Calculated properties

PbSnSSe (space group No. 160), +2% biaxial strain parallel to (0001) by GGA-PBEsol => volume 26.3 Å³/atom
TiTaRuAl (space group P4mm) by GGA-PBEsol => bulk modulus 160 GPa
PdPtNi6 intermetallic (space group No. 25), non-spin-polarized by GGA-PBEsol => calculated band gap 0.00 eV
tungsten molybdenum carbide WMo6C7 (space group No. 187), -0.8% biaxial strain parallel to (11-20) by r²SCAN => calculated band gap 0.00 eV
CuSb2Au (space group Cmmm) by LDA (remark: without LO-TO splitting) => highest zone-center phonon frequency 168 cm-1
cubic zirconium nitride by GGA-PBEsol => bulk modulus 270 GPa; vs experimental value: bulk modulus 216 GPa (single crystal, from measured single-crystal elastic constants)
magnesium zinc oxide MgZnO2 (space group No. 166) by LDA => calculated smallest direct gap 3.249 eV; vs experimental value: MgZnO2 (alloy, P63mc): band gap 4.5 eV (film)
Sn4GeSi3 (space group No. 6) by LAK => density of states within about 0.2 eV of the Fermi level 0.037 states/eV per atom
nickel aluminum titanium oxide Ni3Al2TiO8 (space group No. 26) by r²SCAN => largest spin moment on one atom 1.670 μB
β-Zr2N2S by LDA => lattice constant a 3.571 Å, lattice constant c 12.62 Å, density 5.777 g/cm³, mean distance to the nearest neighbour 2.241 Å, shortest distance from Zr to its first shell of neighbours 2.108 Å, longest distance from Zr to its first shell of neighbours 2.161 Å; vs experimental value: a = 3.611, c = 12.818 Å (diffraction)
LiV2Bi3O8 (space group Cm) by PBE+U => volume 15.3 Å³/atom
CsFeTe2 (space group C2/c) by PET-OMat-S (machine-learned potential) => formation energy -0.45 eV/atom
CdMg3SeTe3 (space group No. 25) by MACE-MPA-0 (machine-learned potential) (remark: without LO-TO splitting) => highest zone-center phonon frequency 253 cm-1
calcium manganese lead oxide CaMn2PbO6 (space group No. 38) by r²SCAN => net magnetic moment 0.60 μB/atom
MgLu2O4 (space group I4/mmm), at 3 GPa by LDA => calculated band gap 3.41 eV
wurtzite aluminum phosphide (space group No. 186), under uniaxial strain of +2% in the [1-100] direction, other dimensions fixed by BLYP => energy relative to the unstrained cell 3.758 meV/atom, uniaxial stress, positive in tension 2.681 GPa